Simulation summary

We ran PBEsol on rhombohedral CuIrBa2 in R3m (-0.75% (0001) biaxial strain) and found that its volume is 33.1 Å3/atom.
We ran PBEsol on In2Al5P3Sb4 in R3m (remark: without LO-TO splitting) and found that its top zone-centre optical mode is 422 cm^-1.
When monoclinic Au2InSb in Pm (ε_[010] = +1.5%, uniaxial) is calculated with HSE06 (remark: doubtful: it relaxed to a cell whose proportions differ from the given one's by over 8%; without LO-TO splitting), the top zone-centre optical mode is 139 cm^-1.
When Al3BN2As2 in Cm is calculated with PBEsol, the volume is 13.9 Å3/atom.
Experiment gives AgGaTe2 (I-42d) a hole mobility of 87 cm²/(V s) (1.1e+16 carriers per cm³, 295 K, Hall mobility). When chalcopyrite silver gallium ditelluride is calculated with PBEsol on HSE06 bands+SOC, the electron mobility averaged over all directions at room temperature is 2561 cm2/V·s, the basal-plane electron mobility at room temperature is 2536 cm2/V·s, the μ_n (∥ c, T = 300 K) is 2612 cm2/V·s, the orientation-averaged mobility of holes at room temperature is 313.7 cm2/V·s, the hole mobility in the ab plane at room temperature is 256.0 cm2/V·s and the μ_h along c at room temperature is 429.1 cm2/V·s.
When tetragonal CdAlLa2 in P4/mmm (at the lattice parameters of La2InCd) is calculated with PET-OMat-S (machine-learned potential) (remark: without LO-TO splitting), the top zone-centre optical mode is 186 cm^-1.
When tetragonal Pd2NiMg in P4/mmm is calculated with HSE06, the computed energy band gap is 0.00 eV.
When trigonal Pb2AuNi in P-3m1 (-3.6% biaxial strain parallel to (10-10), zero out-of-plane strain) is calculated with N12-SX, the density of electronic states g(E) within roughly 0.2 eV on either side of the Fermi level is 0.361 states/eV per atom and the ⟨v_F⟩ is 10.57 10⁵ m/s.
When Rh4SbAs3Se4 in R3 is calculated with PBEsol, the aggregate compressional wave velocity V_P is 5.564 km s⁻¹, the transverse wave speed c_T in a polycrystalline solid is 3.173 km s⁻¹ and the Debye temperature derived from elastic moduli is 401.5 K.
When AgBiF4 in I41/amd (+0.8% biaxial strain in the (001) plane) is calculated with PBEsol+D3, the strain energy is 0.723 meV per atom and the avg. in-plane stress (+ = tension) is 0.984 GPa.
We ran r2SCAN on tetragonal VNa2KO4 in I-42m and found that its volume is 14.9 Å3/atom.
We ran GFN1-xTB (tight binding) on orthorhombic Ga6P3As2Sb in Pmm2 and found that its volume is 24.0 Å3/atom.
We ran r2SCAN on Ca3AuN in Pm-3m and found that its lowest zone-center optical phonon frequency (negative if imaginary) is 71.91 cm^-1.
When rhombohedral Bi2BaSe4 in R-3m is calculated with vdW-DF3-opt1, the computed energy band gap is 0.49 eV.
We ran SevenNet-0 (machine-learned potential) on tetragonal Al7PSb6 in I-4m2 and found that its E_f is -0.22 eV/atom.
When tetragonal Au2RhLu in P4/mmm (at the lattice parameters of ScRhAu2) is calculated with BEEF-vdW, the density of electronic states g(E) within roughly 0.2 eV on either side of the Fermi level is 0.138 states/eV per atom.